Within HISS, NbS (P-6m2) (+0.75% uniaxial strain along [1-100]) is found to have a calculated band gap of 0.00 eV.
Within r2SCAN+D3(BJ), ScInAl2O6 (Cm) is found to have a mean electron effective mass of 0.38 electron masses.
orthorhombic Zr3GaN (zirconium gallium nitride) (Cmcm, #63) (under uniaxial strain of -1% in the [001] direction) was studied in r²SCAN, where its longest distance from Ga to its first shell of neighbours equals 2.950 Å and its mean transverse strain equals 0.268 %.
Within GLLB-SC, CdAuF5 (P-1) (-1.5% biaxial strain in the (001) plane) is found to have a calculated band gap of 3.68 eV.
Within HSE06, tetragonal In4GaN5 (indium gallium nitride) (I4/m, #87) (under uniaxial strain of +1.6% in the [100] direction) is found to have a calculated smallest direct gap of 2.044 eV, an energy relative to the unstrained cell of 2.061 meV/atom and a uniaxial stress, positive in tension of 3.579 GPa. Experimentally, Ga0.2In0.8N (alloy, P63mc) has a band gap of 0.98 eV (film, 10 K, photoluminescence).
Within LDA (VWN), orthorhombic ZrZnPbAl intermetallic (Pmmm, #47) (biaxially strained by -0.8% in the (001) plane) (remark: doubtful) is found to have a mean Fermi velocity of 5.738 10⁵ m/s.
Nb2CoIr (Pmn21) was studied in GGA-PBEsol, where its volume equals 14.9 Å³ per atom.
Within r²SCAN, rhombohedral Mg2RuFeO6 (magnesium ruthenium iron oxide) (R3, #146) (R3 configuration, 23% heteroatomic pairs) (remark: doubtful) is found to have a density of 4.830 g/cm³, a mean distance to the nearest neighbour of 1.946 Å, a lattice constant a of 5.104 Å and a lattice constant c of 27.57 Å.
Within HSE06, SrMnCdP (P4/nmm) (on the lattice of SrMnZnP) is found to have a calculated band gap of 0.00 eV.
K2NaAg3C6 (C2/m) was studied in r²SCAN, where its formation energy equals 0.28 eV per atom.
Within GGA-PBEsol, tetragonal ZrCoGe2 (zirconium cobalt germanide) (P4/nmm, #129) is found to have a volume of 15.6 Å³ per atom.
Within r2SCAN+rVV10, trigonal SnTa3Se6Te2 (P3m1, #156) (at a pressure of 4.5 GPa) is found to have a volume of 22.3 Å³ per atom.
Within MACE-MPA-0 (machine-learned potential), monoclinic Hf4VCrN4 (hafnium vanadium chromium nitride) (Cm, #8) is found to have a shear modulus (Hill average) of 112.1 GPa, a Young's modulus (Hill average) of 285.8 GPa, a Poisson's ratio (Hill average) of 0.275, a longitudinal speed of sound in a polycrystal of 5.596 km/s, a transverse speed of sound in a polycrystal of 3.117 km/s and an elastic Debye temperature of 444.5 K.
Within GGA-PBEsol, orthorhombic Co6Mg3Al2Si (cobalt magnesium aluminum silicide) (Immm, #71) (at a pressure of 3 GPa) is found to have a density of states within about 0.4 eV of the Fermi level of 0.639 states/eV per atom.
Within MACE-MPA-0 (machine-learned potential), CoNiP (P4/nmm) (+1.5% biaxial strain in the (100) plane) is found to have a volume of 11.0 Å³ per atom.
monoclinic Ag2CdGeS3Se (Cm, #8) was studied in evGW0@r2SCAN, where its calculated band gap equals 1.37 eV.
Within TASK, GaB2N2As (Fmm2) is found to have a calculated band gap of 1.59 eV.
Within GGA-PBEsol, orthorhombic VMoB2 (vanadium molybdenum boride) (Amm2, #38) is found to have a density of states within about 0.2 eV of the Fermi level of 0.454 states/eV per atom and a mean Fermi velocity of 4.519 10⁵ m/s.
Within PBEsol+DMFT, CoAu5In2Bi2 (P3m1) (at 1 GPa) is found to have a largest lasting moment of a d shell in the paramagnet of 0.402 μB, a largest instantaneous moment of a d shell of 1.445 μB and a mass enhancement of the quasiparticles of 1.325.
NbAu2 (P6/mmm) (-3% biaxial strain in the (11-20) plane) was studied in r²SCAN, where its volume equals 16.6 Å³ per atom. In experiments on unstrained NbAu2 (P6/mmm), the volume is 16.89 Å³/atom (diffraction).
tetragonal niobium diselenide (NbSe2) (I41/a, #88) was studied in r²SCAN, where its volume equals 23.7 Å³ per atom. In the lab, NbSe2 (P-6m2) shows a volume of 21.56 Å³/atom (diffraction).
tetragonal Hf5N4 (hafnium nitride) (I4/m, #87) (biaxially strained by -2.4% in the (110) plane) was studied in r²SCAN, where its lattice constant c equals 4.448 Å, its density equals 14.15 g/cm³, its mean distance to the nearest neighbour equals 2.190 Å, its shortest distance from N to its first shell of neighbours equals 2.165 Å, its longest distance from N to its first shell of neighbours equals 2.287 Å and its strain normal to the (110) plane equals 1.895 %.
hexagonal LaZnSi (lanthanum zinc silicide) (P-6m2, #187) was studied in r²SCAN, where its elastic Debye temperature equals 381.2 K.
Within SevenNet-l3i5 (machine-learned potential), cubic ScNi4Co intermetallic (F-43m, #216) is found to have a shear modulus (Hill average) of 78.06 GPa, a Young's modulus (Hill average) of 204.0 GPa, an elastic constant C11 of 261.6 GPa, an elastic constant C12 of 133.4 GPa, an elastic constant C44 of 89.04 GPa and a Poisson's ratio (Hill average) of 0.307.
Within HSE06+D3, monoclinic CH5NO2 (Pc, #7) (at a pressure of 2 GPa) is found to have a calculated smallest direct gap of 6.346 eV.
Within rev-vdW-DF2, rhombohedral As2Ga2S3Te3 (R3m, #160) is found to have a volume of 23.4 Å³ per atom.
orthorhombic Rb2AgCl (rubidium silver chloride) (Cmcm, #63) (at the lattice parameters of Cs2AgCl) was studied in GGA-PBEsol, where its mean distance to the nearest neighbour equals 3.174 Å and its mean distance from the Rb site to its first shell of neighbours equals 3.556 Å.
PtAgCuAl (Pmmm) (+2.25% shear strain between [010] and [100]) was studied in rev-vdW-DF2, where its density of states within about 0.2 eV of the Fermi level equals 0.376 states/eV per atom, its mean Fermi velocity equals 7.048 10⁵ m/s, its energy relative to the unstrained cell equals 2.105 meV/atom and its shear stress equals 2.023 GPa.
tetragonal KLaSn2O6 (potassium lanthanum tin oxide) (P4/mmm, #123) (under uniaxial strain of -1.2% in the [100] direction) was studied in r²SCAN, where its volume equals 13.3 Å³ per atom.
monoclinic Pb3Sn2HgTe6 (lead tin mercury telluride) (C2/m, #12) was studied in vdW-DF2, where its density of states within about 0.4 eV of the Fermi level equals 0.443 states/eV per atom.
tetragonal Pb3Hg2S5 (lead mercury sulfide) (I4/mmm, #139) was studied in GGA-PBEsol, where its lowest optical phonon at the zone centre (negative if imaginary) equals -46.45 cm⁻¹.
Within r²SCAN, monoclinic Cs2CaCd2S4 (cesium calcium cadmium sulfide) (C2/m, #12) is found to have a volume of 29.3 Å³ per atom.